Task: estimate the PET-OMat-S (machine-learned potential) result for Cl6CsRe (R-3) (remark: without LO-TO splitting).
Answer: highest phonon wavenumber at q = 0 (without LO–TO splitting) 360 cm⁻¹

In experiments on ZrO2 (monoclinic, P21/c), the highest zone-centre phonon is 757 cm⁻¹ (highest Raman-active mode, Raman spectroscopy).
Q: What does DFT-PBEsol give for anatase-type ZrO2 (I41/amd) (remark: without LO-TO splitting)?
A: The highest phonon wavenumber at q = 0 (without LO–TO splitting) is 618 cm⁻¹.

Task: estimate the DFT-r2SCAN result for CuKNa4O2Se (P4/mmm) (+3% uniaxial strain along [001]) (remark: without LO-TO splitting).
Answer: highest phonon wavenumber at q = 0 (without LO–TO splitting) 629 cm⁻¹

Task: estimate the PET-OMAD-S (machine-learned potential) result for Ca3Se2Te (P-3m1) (at 3 GPa) (remark: without LO-TO splitting).
Answer: highest phonon wavenumber at q = 0 (without LO–TO splitting) 262 cm⁻¹

Task: estimate the DFT-PBEsol result for In2Mg2O5 (R3m) (+3% uniaxial strain along [0001], other dimensions held) (remark: without LO-TO splitting).
Answer: highest phonon wavenumber at q = 0 (without LO–TO splitting) 662 cm⁻¹

Task: estimate the DFT-HSE06 result for Ge2P3SbZn2 (C2) (-3.6% uniaxial strain along [010], other dimensions held) (remark: without LO-TO splitting).
Answer: highest phonon wavenumber at q = 0 (without LO–TO splitting) 398 cm⁻¹

In the lab, BaO3Ti (R3m) shows a highest zone-centre phonon of 522 cm⁻¹ (single crystal, Raman scattering).
Q: What does SevenNet-0 (machine-learned potential) give for rhombohedral BaO3Ti (R3m) (remark: without LO-TO splitting)?
A: The highest phonon wavenumber at q = 0 (without LO–TO splitting) is 534 cm⁻¹.

Q: What does DFT-r2SCAN give for Cd6S3SeTe2 (C2) (+2.4% shear strain between [100] and [010]) (remark: without LO-TO splitting)?
A: The highest phonon wavenumber at q = 0 (without LO–TO splitting) is 266 cm⁻¹.

Q: What does PET-MAD-S 1.6+D3(BJ) (machine-learned potential) give for F4K3Rb (Cmmm) (remark: without LO-TO splitting)?
A: The highest phonon wavenumber at q = 0 (without LO–TO splitting) is 276 cm⁻¹.

Task: estimate the MACE-MPA-0 (machine-learned potential) result for AgTiZr (P4/nmm) (remark: without LO-TO splitting).
Answer: highest phonon wavenumber at q = 0 (without LO–TO splitting) 267 cm⁻¹

Q: What does DFT-PBEsol give for CoZn2 (P-3m1) (remark: without LO-TO splitting)?
A: The highest phonon wavenumber at q = 0 (without LO–TO splitting) is 257 cm⁻¹.

Task: estimate the EAM (force field) result for AgTi2 (I4/mmm) (-1.5% uniaxial strain along [001]) (remark: without LO-TO splitting).
Answer: highest phonon wavenumber at q = 0 (without LO–TO splitting) 245 cm⁻¹

Q: What does HISS give for Re3N (P-6m2) (remark: without LO-TO splitting)?
A: The highest phonon wavenumber at q = 0 (without LO–TO splitting) is 583 cm⁻¹.

Task: estimate the DFT-r2SCAN result for AgNi4Sc (F-43m) (remark: without LO-TO splitting).
Answer: highest phonon wavenumber at q = 0 (without LO–TO splitting) 353 cm⁻¹

Q: What does PET-OMAD-S (machine-learned potential) give for Al4SrY (F-43m) (+0.5% biaxial strain in the (110) plane) (remark: without LO-TO splitting)?
A: The highest phonon wavenumber at q = 0 (without LO–TO splitting) is 334 cm⁻¹.

Task: estimate the MACE-MPA-0 (machine-learned potential) result for MgP2 (Pna21) (remark: without LO-TO splitting).
Answer: highest phonon wavenumber at q = 0 (without LO–TO splitting) 366 cm⁻¹